At the optB86b-vdW level, β-AuSe shows an E_f of -0.03 eV/atom. In the lab, it shows a formation enthalpy of -8.36 kJ/mol (with 3–5% of the gold replaced by silver, at 298 K, by solid-state galvanic cells).
According to r2SCAN meta-GGA, FeCoGe2 [Pm-3m] has a computed VBM–CBM gap of 0.00 eV.
At the r2SCAN meta-GGA level, ScAl2N3 [P3m1] shows a density of 3.62 g/cc, an energy relative to competing phases of 44 meV/atom, a cohesion energy of 6.03 eV/atom and a DOS(E_F) of 0.06 per eV per atom.
At the r2SCAN meta-GGA level, ThZr3Ni2 [Fmm2] shows an E_f of -0.28 eV/atom.
At the r2SCAN+U level, CuOs2O6 [P42/mnm] shows a G of 79 GPa and an elastic modulus of 212 GPa.
At the DD-r2SCANH with spin-orbit coupling level, Tl2Ge2S5 [C2/c] shows a computed VBM–CBM gap of 3.32 eV. In experiments on Tl2Ge2S5 (phase not stated), the band gap is 2.6 eV.
At the BEEF-vdW against the same mixture relaxed again level, YNi2Au3 [C2221] (compare: mixture) shows a reaction energy for formation from competing phases with the BEEF-vdW functional of 15 meV/atom.
At the r2SCAN meta-GGA level, Cu3Zn2O5 [P1] shows a density of 6.12 g/cc, an energy relative to competing phases of 50 meV/atom and a cohesion energy of 3.95 eV/atom.
According to r2SCAN meta-GGA, KLiMn5Cu2As5 [P-4m2] has an E_f of -0.46 eV/atom.
According to r2SCAN+rVV10, BiAlSe2F4 [P1] has a magnetic moment of 0.00 Bohr magnetons per atom.
According to r2SCAN+rVV10, SiSeF8 [P212121] has a magnetic moment of 0.00 Bohr magnetons per atom.
At the r2SCAN meta-GGA level, Sn3Si [P-1] shows an E_f of 0.06 eV/atom.
According to r2SCAN+DMFT at 600 K with a fixed double counting, Ni4B3 [C2/c] has a percentage of magnetic-ion-derived states at the poorer edge of the DMFT gap E_g, reported as 0 if E_g is zero or set by a wide band of 0.00 %.
According to HSE06 hybrid DFT, B3C2N3 [R-3c] has a computed VBM–CBM gap of 2.60 eV.
According to r2SCAN meta-GGA, Fe3Ir8Ge [P-62m] has a magnetic moment of 0.00 Bohr magnetons per atom.
At the r2SCAN meta-GGA level, NbAuSn2 [P-1] shows a magnetic moment of 0.00 Bohr magnetons per atom.